Calculated properties

GaCdPt (#129) / r2SCAN meta-GGA / modulus of rigidity (G) 16 GPa / Young's modulus 45.6 GPa
SnIr3 (#221) / DFT (PBE) / modulus of rigidity (G) 103 GPa / Young's modulus 273 GPa
KGdPt4 (F-43m) / r2SCAN meta-GGA / modulus of rigidity (G) 58 GPa / Young's modulus 155 GPa
Ir7Ho2 (#166) / DFT (PBE) / modulus of rigidity (G) 82.6 GPa / Young's modulus 220 GPa
ordered Ta0.25Nb0.75 (#223) / r2SCAN meta-GGA / modulus of rigidity (G) 32 GPa / Young's modulus 90 GPa
Ra3Ba5Pb4 (P-3m1) / r²SCAN+rVV10 / modulus of rigidity (G) 16 GPa / Young's modulus 38 GPa
fluorite-type platinum dialuminide / r2SCAN meta-GGA / modulus of rigidity (G) 44 GPa / Young's modulus 121 GPa
Mg5BaP4 (#164) / r2SCAN meta-GGA / modulus of rigidity (G) 32 GPa / Young's modulus 81 GPa
NiNa2O2 (#12) / r²SCAN+rVV10 / modulus of rigidity (G) 40 GPa / Young's modulus 103 GPa
CoTaGe (#62) / r2SCAN meta-GGA / modulus of rigidity (G) 116 GPa / Young's modulus 298 GPa
Au2Hg3S4 (#15) / r²SCAN+rVV10 / modulus of rigidity (G) 8 GPa / Young's modulus 23 GPa
CoTa3B4 (#71) / DFT (PBE) / modulus of rigidity (G) 169 GPa / Young's modulus 416 GPa
zirconium carbosulfide (Zr2CS) (#166) / r2SCAN meta-GGA / modulus of rigidity (G) 101 GPa / Young's modulus 251 GPa
CsYTa2O7 (P4/mmm) / r2SCAN meta-GGA / modulus of rigidity (G) 49 GPa / Young's modulus 124 GPa
BiTl3S3 (#160) / r²SCAN+rVV10 / modulus of rigidity (G) 11 GPa / Young's modulus 29 GPa
W3TiZr2 (#63) / DFT (PBE) / modulus of rigidity (G) 55 GPa / Young's modulus 149 GPa
MnCa3O4 (#36) / r²SCAN+rVV10 / modulus of rigidity (G) 45 GPa / Young's modulus 120 GPa
GdYAu (Pnma) / r2SCAN meta-GGA / modulus of rigidity (G) 24 GPa / Young's modulus 65 GPa
Ga3Ir3MoTi2 (#167) / DFT (PBE) / modulus of rigidity (G) 49.7 GPa / Young's modulus 137 GPa
rock-salt boron phosphide / DFT (PBE) / modulus of rigidity (G) 60 GPa / Young's modulus 160 GPa; vs observed: BP (F-43m): shear modulus 136 GPa, Young's modulus 362 GPa (polycrystal, nanoindentation)
BiAuBa2 (#225), no spin / r²SCAN+rVV10 / modulus of rigidity (G) 17 GPa / Young's modulus 45 GPa
AlLu (#221) / r2SCAN meta-GGA / modulus of rigidity (G) 42 GPa / Young's modulus 106 GPa
Re4AsP3 (R3) / r2SCAN meta-GGA / modulus of rigidity (G) 66 GPa / Young's modulus 178 GPa
TaTlN2Br6 (#8) / r²SCAN+rVV10 / modulus of rigidity (G) 6 GPa / Young's modulus 17 GPa
Gd2LiNaO4 (#13) / r2SCAN meta-GGA / modulus of rigidity (G) 50 GPa / Young's modulus 129 GPa
Al2Re2VTa3 (#5) / r2SCAN meta-GGA / modulus of rigidity (G) 117 GPa / Young's modulus 300 GPa
Ag3Y (#139) / r2SCAN meta-GGA / modulus of rigidity (G) 21 GPa / Young's modulus 59 GPa
Eu3AsCl3 (#221) / r²SCAN+rVV10 / modulus of rigidity (G) 26.1 GPa / Young's modulus 64 GPa
TcRb2Br6 (#225) / r²SCAN+rVV10 / modulus of rigidity (G) 10 GPa / Young's modulus 24 GPa
Os3Sb2As4 (#4) / r2SCAN meta-GGA / modulus of rigidity (G) 116 GPa / Young's modulus 281 GPa
MgAgAs-type PtLuSb / r2SCAN meta-GGA / modulus of rigidity (G) 56 GPa / Young's modulus 145 GPa
CdPd3 (#139), no spin / r2SCAN meta-GGA / modulus of rigidity (G) 46 GPa / Young's modulus 125 GPa